First-principles data

Task: estimate the DFT (PBEsol) result for NpSi3 (P4/mmm).
Answer: mean atomic volume 15.6 Å³ per atom

As measured, unstrained Al2CdSe4 (I-4) has a volume of 25.20 Å³/atom (diffraction).
Task: estimate the DFT (LDA) result for defect chalcopyrite Al2CdSe4 (-0.8% isotropic strain within the (001) plane).
Answer: mean atomic volume 24.4 Å³ per atom

Task: estimate the CHGNet 0.3.0 (machine-learned potential) result for CuFe2Sr3O8 (Pmmm).
Answer: mean atomic volume 12.7 Å³ per atom

Task: estimate the DFT (PBEsol) result for RuTa3 (P4/mmm) (+0.75% isotropic strain within the (001) plane).
Answer: mean atomic volume 16.6 Å³ per atom

Task: estimate the DFT (PBEsol) result for BiIn2NiPd (P3m1) (+0.75% isotropic strain within the (10-10) plane).
Answer: mean atomic volume 20.3 Å³ per atom

Q: What does SevenNet-0 (machine-learned potential) give for TaNiGe (Imm2)?
A: The mean atomic volume is 14.5 Å³ per atom.

Measurements on unstrained YN (Fm-3m) find a volume of 14.50 Å³/atom (diffraction).
Task: estimate the DFT (PBEsol) result for B1 YN (uniaxial strain ∥ [001]: +1%).
Answer: mean atomic volume 14.4 Å³ per atom

Q: What does rSCAN give for Fe6GaGe (P4/mmm) (+3% biaxial strain in the (001) plane)?
A: The mean atomic volume is 12.3 Å³ per atom.

Task: estimate the BLYP result for SnNi5Mg (P4/mmm).
Answer: mean atomic volume 14.5 Å³ per atom

Experimentally, Pt3Te4 (R-3m) at ambient pressure has a volume of 23.21 Å³/atom (diffraction).
Task: estimate the SOGGA result for mitrofanovite Pt3Te4 (R-3m) (at 2 GPa).
Answer: mean atomic volume 22.1 Å³ per atom

Measurements on Bi2Te3 (R-3m) find a volume of 33.95 Å³/atom (diffraction).
Task: estimate the DFT (PBEsol) result for Bi2Te3 (I41md).
Answer: mean atomic volume 36.1 Å³ per atom

Q: What does r²SCAN+SOC give for PtVGe (P21/m)?
A: The mean atomic volume is 14.5 Å³ per atom.